DFT results

At the hybrid DFT (HSE06) level, rhombohedral perovskite BiAlO3 (+2.4% uniaxial strain along [11-20]) shows an a-axis length of 5.357 Å, a length of lattice vector c of 13.35 Å, a density of 8.389 g cm⁻³, an average distance from each atom to its closest neighbor of 1.942 Å, a minimum first-shell coordination distance d_min of O of 1.860 Å and a distance from oxygen to the furthest atom in its first coordination sphere of 2.042 Å. In experiments on unstrained BiAlO3 (R3c), a = 5.375, c = 13.391 Å (powder). In experiments on unstrained BiAlO3 (perovskite, R3c), the density is 8.201 g/cm³ (from unit-cell volume). According to DFT (r2SCAN), Sc2Pb3Ge in #6 has an a-axis length of 4.185 Å, a b-axis length of 4.284 Å, a length of lattice vector c of 8.329 Å, a density of 9.007 g cm⁻³, an average distance from each atom to its closest neighbor of 3.032 Å and a conventional-cell β of 104.5 deg. At the DFT (r2SCAN) level, NiPtCu6 in P4/mmm shows an a-axis length of 5.142 Å, a length of lattice vector c of 3.599 Å, a density of 11.09 g cm⁻³ and an average distance from each atom to its closest neighbor of 2.519 Å. According to DFT (r2SCAN), Nb6Cr2Sn in #44 has an a-axis length of 3.246 Å, a b-axis length of 9.588 Å, a length of lattice vector c of 9.765 Å, a density of 8.526 g cm⁻³, an average distance from each atom to its closest neighbor of 2.685 Å and a minimum first-shell coordination distance d_min of Nb of 2.597 Å.